trigonal Rb₂AgIrCl₆ (P-3m1, No. 164)
functional: DFT-PBEsol
static k value: 7

rhombohedral MgCdZnS₃ (R3m, No. 160)
functional: DFT (r2SCAN)
static k value: 8

cubic NaLi₃HfS₄ (P-43m, No. 215)
functional: DFT (r2SCAN)
static k value: 6

monoclinic PbH₄O₂BrCl (Cm, No. 8)
functional: DFT-PBEsol
static k value: 8

orthorhombic TiGeSi₂O₈ (Immm, No. 71), +1.6% biaxial strain in the (001) plane
functional: r2SCAN+D3(BJ)
static k value: 22

tetragonal lithium aluminate (I-42d, No. 122), on the lattice of LiGaO2
functional: DFT (r2SCAN)
static k value: 6

tetragonal LuMgNO (P4/mmm, No. 123), +1% biaxial strain in the (110) plane
functional: DFT-PBEsol
remark: doubtful
static k value: 47

tetragonal Li₂TlGaTe₄ (I-4, No. 82), +1% uniaxial strain along [001]
functional: DFT (r2SCAN)
static k value: 12

KRbH2F4 (I422), at 2 GPa
functional: DFT-PBEsol
static k value: 6

triclinic NbV₃O₁₀ (P1, No. 1)
functional: DFT-PBEsol
static k value: 18

tetragonal BaAcO₂I (I4mm, No. 107)
functional: DFT (r2SCAN)
static k value: 13

cubic NaBaIrH₆ (F-43m, No. 216)
functional: DFT-PBEsol
static k value: 9

orthorhombic CdZn₃S₄ (Amm2, No. 38), +1.6% biaxial strain in the (001) plane, other dimensions held
functional: DFT-PBEsol
static k value: 10

orthorhombic Li₃Cl₂At (Imm2, No. 44), +2.4% biaxial strain in the (001) plane, other dimensions held
functional: DFT-PBEsol
static k value: 6

baddeleyite-type NbNO (P2₁/c, No. 14)
functional: DFT (r2SCAN)
static k value: 30

rhombohedral Ca₂BiSbO₆ (R-3, No. 148)
functional: DFT (r2SCAN)
static k value: 23

rhombohedral RbMgP₃O₆ (R3, No. 146)
functional: r2SCAN+D3(BJ)-ATM
static k value: 6

tetragonal rubidium hydrosulfide (I4/m, No. 87), on the lattice of CsHS
functional: DFT-PBEsol
static k value: 12

orthorhombic MgCd₂ZnTe₄ (Amm2, No. 38)
functional: DFT-PBEsol
remark: doubtful
static k value: 11

orthorhombic Cs₂InGaH₄ (Amm2, No. 38)
functional: DFT (r2SCAN)
remark: doubtful
static k value: 9

trigonal Ba₂SH₂ (P-3m1, No. 164), at 3 GPa
functional: r2SCAN+D3(BJ)
static k value: 9

orthorhombic CsRbSe₂ (Pmc2₁, No. 26)
functional: DFT-PBEsol
static k value: 9

tetragonal LiAgZnSiSe₄ (I-4, No. 82)
functional: DFT-PBEsol
remark: doubtful
static k value: 10

tetragonal SrGaAlTe₄ (P4/nbm, No. 125)
functional: r2SCAN+D3(BJ)-ATM
remark: doubtful
static k value: 11

monoclinic ZnGa₂Se₂S₂ (C2, No. 5)
functional: DFT-PBEsol
static k value: 10

SrZrO3 (Pnma), +2.25% shear strain between [010] and [100]
functional: DFT (r2SCAN)
static k value: 36
experiment: unstrained SrZrO3 (perovskite, Pnma): static permittivity = 30 (ceramic)

α-Ga2O3 (R-3c), -2.4% biaxial strain in the (10-10) plane
functional: DFT-PBEsol
static k value: 14
experiment: Ga2O3 (alpha, corundum, R-3c): static permittivity = 18.01 (film, along c, 300 K, infrared ellipsometry with LST relation)

Mg3Zn3S5Se (P3m1)
functional: DFT (r2SCAN)
static k value: 8

Mg4GeS5 (I4)
functional: DFT (r2SCAN)
static k value: 33

RbBaSrO6Br (R3m)
functional: DFT (r2SCAN)
static k value: 10

tetragonal Sr₄BaO₅ (I4/mmm, No. 139)
functional: DFT (r2SCAN)
static k value: 26

Ca2CN2O (R-3m)
functional: DFT-PBEsol
static k value: 11